tetragonal YScInN<sub>3</sub> (I4mm); PET-MAD-S 1.6 (machine-learned potential); compression modulus 176 GPa
cubic Li (Fm-3m); optB86b-vdW; DOS near E<sub>F</sub> (about ±0.2 eV) 0.499 states/eV per atom; mean Fermi speed 7.986 10⁵ m/s; free-carrier plasma energy averaged over all directions 6.603 eV; directionally averaged resistivity–mean free path product 9.525 10⁻¹⁶ Ω m² [experimental value: Li (Im-3m): plasma energy = 6.4 eV (Drude fit to optical data)]
CuAu-ordered Ga<sub>0.5</sub>Al<sub>0.5</sub>As (P-4m2), +0.8% uniaxial strain along [001]; r²SCAN; hole effective mass m<sub>h</sub>* harmonically averaged over directions 0.190 m0; strain energy per atom 0.326 meV atom⁻¹; uniaxial stress σ (positive in tension) 0.649 GPa
HfPtSi (Pnma); HSE03; calculated E<sub>gap</sub> 0.00 eV
orthorhombic ordered Sn<sub>0.25</sub>Si<sub>0.75</sub> (Fmm2), +1% biaxial strain in the (001) plane, other dimensions held; r²SCAN; calculated lowest direct bandgap 0.479 eV
orthorhombic B<sub>3</sub>Sb<sub>2</sub>As (Imm2); PET-OMAD-S (machine-learned potential); atomic volume 16.3 Å³/atom
O3-NaScO<sub>2</sub>, +2% biaxial strain in the (0001) plane; GGA-PBEsol; ε<sub>zz</sub> (z normal to the (0001) plane) -0.917 %
rhombohedral ordered Sn<sub>0.5</sub>Ge<sub>0.5</sub>S<sub>0.5</sub>Se<sub>0.5</sub> (R3m), +1.5% biaxial strain in the (0001) plane; GGA-PBEsol; atomic volume 23.0 Å³/atom
ZrO2 (P42/nmc), at 2.5 GPa; GGA-PBEsol; calculated E<sub>gap</sub> 4.01 eV [experimental value: ZrO2 (tetragonal, P42/nmc) at ambient pressure: band gap = 5.8 eV]
cubic ordered ZnTe<sub>0.75</sub>Se<sub>0.25</sub> (P-43m); PET-OMAD-S (machine-learned potential); Hill shear modulus 23.87 GPa; aggregate Young's modulus Y (VRH) 62.03 GPa; highest zone-center phonon frequency of the computed cell 190.6 cm⁻¹; ZnSe–ZnTe mixing energy (F-43m endmembers as reference) 15.88 meV atom⁻¹; polycrystalline Poisson's ratio ν (Hill average) 0.299; aggregate compressional wave velocity V<sub>P</sub> 3.839 km/s
tetragonal VZr<sub>2</sub>CN<sub>2</sub> (I4mm), on the lattice of HfZr2CN2; GGA-PBEsol; DOS near E<sub>F</sub> (about ±0.2 eV) 0.640 states/eV per atom; spin polarization near E<sub>F</sub> 46.91 %; max. atomic spin moment m<sub>s</sub> 1.114 μB
tetragonal ordered AlP<sub>0.5</sub>As<sub>0.5</sub> (P-4m2), +2% biaxial strain in the (001) plane; r²SCAN (remark: doubtful); effective mass of electrons 0.29 m0
WRu2Al (Fm-3m); LDA; DOS near E<sub>F</sub> (about ±0.2 eV) 1.112 states/eV per atom; mean Fermi speed 2.493 10⁵ m/s; Hill shear modulus 60.89 GPa; aggregate Young's modulus Y (VRH) 170.8 GPa; C<sub>11</sub> 316.9 GPa; C<sub>12</sub> 281.2 GPa
trigonal ScCuS<sub>2</sub> (P3m1), -0.8% uniaxial strain along [0001]; GLLB-SC; effective mass of electrons 0.81 m0
zinc-blende BP (F-43m); GGA-PBE; atomic volume 11.8 Å³/atom [experimental value: volume = 11.77 Å³/atom (diffraction)]
wurtzite AlN (P63mc), at 6 GPa; GGA-PBE; atomic volume 10.4 Å³/atom [experimental value: AlN (P63mc) at ambient pressure: volume = 10.43 Å³/atom (diffraction)]